Computed values

CaF2-type NiSi₂
functional: r2SCAN
remark: without LO-TO splitting
highest optical phonon frequency at Γ: 334 cm⁻¹

OsTaLiSi (F4̄3m)
functional: WC
remark: without LO-TO splitting
highest optical phonon frequency at Γ: 466 cm⁻¹

AsCu₃ (Pm3̄m), at a pressure of 3 GPa
functional: HSE06
remark: without LO-TO splitting
highest optical phonon frequency at Γ: 202 cm⁻¹

Cr₂SrC₂ (I4/mmm), (001) in-plane biaxial strain of -0.5%
functional: PET-OMat-S (machine-learned potential)
remark: without LO-TO splitting
highest optical phonon frequency at Γ: 596 cm⁻¹

InSb₃SeTe₅ (R3m), at the lattice parameters of BiSb₃SeTe₅
functional: rVV10
remark: without LO-TO splitting
highest optical phonon frequency at Γ: 159 cm⁻¹

CdI2-type ZrTe₂, +3% strain applied along the [112̄0] axis
functional: r2SCAN+D3(BJ)
remark: without LO-TO splitting
highest optical phonon frequency at Γ: 213 cm⁻¹

MnFeAl2 (P4/mmm), -1% biaxial strain in the (100) plane
functional: PBEsol
remark: without LO-TO splitting
highest optical phonon frequency at Γ: 359 cm⁻¹

AuNO₂F₆ (P2/m), at a pressure of 2 GPa
functional: r2SCAN+D3(BJ)
remark: without LO-TO splitting
highest optical phonon frequency at Γ: 2449 cm⁻¹

AuAlTe2 (I-42d)
functional: PET-MAD-S 1.6+D3(BJ) (machine-learned potential)
remark: without LO-TO splitting
highest optical phonon frequency at Γ: 316 cm⁻¹

PdNi2AgSn2 (Cmmm)
functional: optB88-vdW
remark: without LO-TO splitting
highest optical phonon frequency at Γ: 233 cm⁻¹

Heusler GaMnCo₂, (111) in-plane biaxial strain of -1%
functional: r2SCAN
remark: without LO-TO splitting
highest optical phonon frequency at Γ: 289 cm⁻¹
observed: GaMnCo2 (Fm-3m): highest zone-centre phonon = 260 cm⁻¹ (film, room-temperature infrared reflectance and transmittance)

zinc-blende InP (F-43m), +2% biaxial strain in the (110) plane, other dimensions held
functional: r2SCAN
remark: without LO-TO splitting
highest optical phonon frequency at Γ: 283 cm⁻¹
observed: unstrained InP (zinc blende (B3), F-43m): highest zone-centre phonon = 306.9 cm⁻¹ (confocal micro-Raman)

RuMn₂C₆As₆ (P3̄1m)
functional: r2SCAN
remark: without LO-TO splitting
highest optical phonon frequency at Γ: 1131 cm⁻¹

Li₂TeIBr₅ (Cm)
functional: r2SCAN+D3(BJ)
remark: without LO-TO splitting
highest optical phonon frequency at Γ: 272 cm⁻¹

Ga₇PAs₅Sb (R3m)
functional: r2SCAN
remark: without LO-TO splitting
highest optical phonon frequency at Γ: 358 cm⁻¹

PtRh₂LaB (P4/mmm), at the lattice parameters of YRh₂PtB
functional: PET-OMat-S (machine-learned potential)
remark: without LO-TO splitting
highest optical phonon frequency at Γ: 587 cm⁻¹

ZnPbSSe (P6₃mc)
functional: rVV10
remark: without LO-TO splitting
highest optical phonon frequency at Γ: 234 cm⁻¹

InPdCuY (F4̄3m)
functional: BEEF-vdW
remark: without LO-TO splitting
highest optical phonon frequency at Γ: 169 cm⁻¹

Sc₂MnS₂Se₂ (P1)
functional: PBEsol
remark: without LO-TO splitting
highest optical phonon frequency at Γ: 343 cm⁻¹

CuAgBa₂ (R3m), (112̄0) in-plane biaxial strain of -2%
functional: r2SCAN
remark: without LO-TO splitting
highest optical phonon frequency at Γ: 144 cm⁻¹

ordered InP₀.₂As₀.₈ (I4̄m2), (001) in-plane biaxial strain of -1.2%
functional: PBEsol
remark: without LO-TO splitting
highest optical phonon frequency at Γ: 307 cm⁻¹

GeF4 (I-43m), at 2 GPa
functional: rVV10
remark: without LO-TO splitting
highest optical phonon frequency at Γ: 707 cm⁻¹

WV₄Hf (F4̄3m)
functional: HSE06
remark: without LO-TO splitting
highest optical phonon frequency at Γ: 321 cm⁻¹

2H-SnS2 (P-3m1), -1.6% biaxial strain in the (10-10) plane
functional: rVV10
remark: without LO-TO splitting
highest optical phonon frequency at Γ: 316 cm⁻¹
observed: unstrained SnS2 (P-3m1): highest zone-centre phonon = 339 cm⁻¹ (single crystal, room-temperature far-infrared reflectivity)